DFT results

| compound | symmetry | case | theory | remark | result | experiment |
|---|---|---|---|---|---|---|
| ZnSiCS | R3m | two-dimensional structure, layer count 1 | PBE+D3(BJ) | - | formation energy 0.34 eV/atom | - |
| InSbSeTe2 | R3m | sheet, 2 layers | rev-vdW-DF2 | - | theoretical smallest direct gap 0.293 eV | - |
| Ba₃Zr₂TiO₉ | P3̄m1 | - | DFT (LDA) | doubtful: it includes the strain energy of another functional's geometry | formation energy -3.59 eV/atom | - |
| B20 NiSi | P213 | (001) surface, 6.8 Å film | DFT-r2SCAN | doubtful: it includes the strain energy of another functional's geometry | surface energy 1.03 J/m2 | - |
| ZrCuSiAs | P4/nmm | (100) surface, 3.6 Å film | DFT-PBE | doubtful: it includes the strain energy of another functional's geometry | surface energy 1.41 J/m2 | - |
| InAlN₂(110) slab | I4̄2d | t_film = 6.6 Å | DFT-PBEsol | - | surface energy 1.90 J/m2 | - |
| Hf4TiS2Se8 | P3m1 | - | DFT-PBE | - | density of states within about 0.4 eV of the Fermi level 0.121 states/eV per atom | - |
| PdAl2O4 | Fd-3m | - | PET-OMat-S (machine-learned potential) | - | shear modulus (Hill average) 50.20 GPa; Young's modulus (Hill average) 138.0 GPa; elastic constant C11 194.8 GPa; elastic constant C12 177.3 GPa; elastic constant C44 128.4 GPa; highest zone-centre vibration of the computed cell 707.9 cm⁻¹ | - |
| AuAgSn₂ | - | (101̄0) thin film, thickness of about 7 Å, with substitution of the outermost Sn by Si | DFT (LDA) | - | density of states within about 0.2 eV of the Fermi level 0.362 states/eV per atom | - |
| 4H-tin disulfide | - | neutral S vacancy (VS) (site 2 of 2), 24-atom simulation cell | HSE06@PBE | - | theoretical widest gap near the Fermi level 1.195 eV; theoretical gap between filled and empty levels 1.195 eV | undoped SnS2 (4-layer polytype, P63mc): band gap 2.22 eV (optical absorption) |
| LaSi₂TaO₈ | I4̄m2 | neutral La vacancy (VLa), 48-atom simulation cell | vdW-DF-cx | - | net spin moment of the cell 2.979 μB; largest spin moment on one atom 0.256 μB | - |
| SiGeN₂O | P2₁ | - | SevenNet-l3i5 (machine-learned potential) | - | energy of mixing from Si2N2O and Ge2N2O in the Cmc21 structure 10.44 meV/atom | - |
| calcite-type GaBO3 | R-3c | Ge substituting for Ga, 1 in 8 | DFT-r2SCAN | - | net spin moment of the cell 1 μB; largest spin moment on one atom 0.260 μB | - |
| Mg2GaAl3O8 | P1 | Si substituting for Al (site 3 of 3), 1 in 6 | DFT (LDA) | - | theoretical widest gap near the Fermi level 3.082 eV; theoretical gap between filled and empty levels 0.000 eV | - |
| Al₅P₃As₂(112̄0) slab | R3m | t_film = 5.9 Å | DFT-PBE | - | theoretical band gap 0.37 eV | - |
| CoAu3Cu2Sn6 | P-3m1 | (10-10) surface, 7.2 Å film | PET-OMat-S (machine-learned potential) | - | surface energy 0.61 J/m2 | - |
| Au5CuSn6 | P-3m1 | - | PBE+D3(BJ) | - | density of states within about 0.4 eV of the Fermi level 0.329 states/eV per atom | - |
| Ga₄AlSb₅(100) slab | Imm2 | t_film = 4.3 Å | DFT-PBEsol | - | ionization potential 4.89 eV | - |
| TlSbPBr | R3m | (11-20) surface, 7.9 Å film | DFT-PBEsol | - | electron affinity 3.16 eV | - |
| HfTa2Ge4Si2 | P2 | - | DFT-PBE | - | density of states within about 0.4 eV of the Fermi level 0.255 states/eV per atom | - |
| SnSi₃(100) slab | P2/m | H-passivated thin film, t = 22.8 Å | DFT-r2SCAN | - | ionization potential 4.41 eV | - |
| Mn₃Sn(0001) slab | P6₃/mmc | t_film = 6.4 Å | DFT-PBEsol | - | work function 4.54 eV | - |
| FeCoB(110) slab | Fmmm | t_film = 5.3 Å | DFT-PBEsol | - | magnetic moment 1.11 μB/atom | - |
| TiGeSi | C2/c | - | DFT-r2SCAN | - | density of states within about 0.2 eV of the Fermi level 0.336 states/eV per atom | - |